DFT results

- zinc indium aluminum oxide Zn$_{4}$InAlO$_{7}$ (P6$_{3}$/mmc, no. 194), -1.6% uniaxial strain along [1-100]: r2SCAN meta-GGA cell volume per atom 11.5 Å^3/atom
- Nb$_{2}$Ru$_{5}$Al intermetallic (Pmmm, no. 47): r2SCAN meta-GGA cell volume per atom 14.7 Å^3/atom
- CaTl$_{2}$Bi$_{2}$ intermetallic (I4/mmm, no. 139): DFT (PBEsol) cell volume per atom 32.2 Å^3/atom
- copper tin phosphide Cu$_{2}$SnP$_{2}$ (P$\bar{3}$m1, no. 164): r2SCAN meta-GGA cell volume per atom 16.8 Å^3/atom
- platinum iridium germanide Pt$_{5}$IrGe$_{3}$ (Amm2, no. 38): DFT (PBEsol) cell volume per atom 15.1 Å^3/atom
- MgYAg$_{2}$ intermetallic (P4/mmm, no. 123): r2SCAN meta-GGA cell volume per atom 21.1 Å^3/atom
- tin tantalum molybdenum sulfide SnTaMoS$_{6}$ (P3m1, no. 156), at 4.5 GPa: rev-vdW-DF2 cell volume per atom 18.2 Å^3/atom
- indium tantalate (InTaO$_{4}$) (Cmcm, no. 63): optB88-vdW cell volume per atom 15.1 Å^3/atom [experimental value: InTaO4 (P2/c): volume = 11.98 Å³/atom (diffraction)]
- Hf$_{5}$MoIr$_{4}$ intermetallic (P4/mmm, no. 123): r2SCAN meta-GGA cell volume per atom 17.5 Å^3/atom
- MnP-type palladium monosilicide (Pnma, no. 62): optB88-vdW cell volume per atom 15.4 Å^3/atom [experimental value: volume = 14.65 Å³/atom (diffraction)]
- mercury gallium selenide HgGaSe$_{2}$ (I4/mcm, no. 140), at 4 GPa: r2SCAN meta-GGA cell volume per atom 22.4 Å^3/atom
- Cs4InCuAs2 (No. 12): r2SCAN meta-GGA cell volume per atom 36.7 Å^3/atom
- cadmium tin phosphide (CdSnP$_{2}$) (Pmn2$_{1}$, no. 31): DFT (PBEsol) (remark: doubtful: it relaxed to a cell whose proportions differ from the given one's by over 8%) cell volume per atom 25.3 Å^3/atom
- cubic NiP2 (Pa-3): PET-OMat-S (machine-learned potential) cell volume per atom 13.5 Å^3/atom [experimental value: NiP2 (C2/c): volume = 14.59 Å³/atom (diffraction)]
- CsLi$_{2}$AsI$_{6}$ (R$\bar{3}$, no. 148): HSE06 hybrid DFT cell volume per atom 43.0 Å^3/atom
- ordered Sn$_{0.5}$Ge$_{1.5}$Pb$_{3}$ (I$\bar{4}$m2, no. 119): DFT (PBEsol) cell volume per atom 34.7 Å^3/atom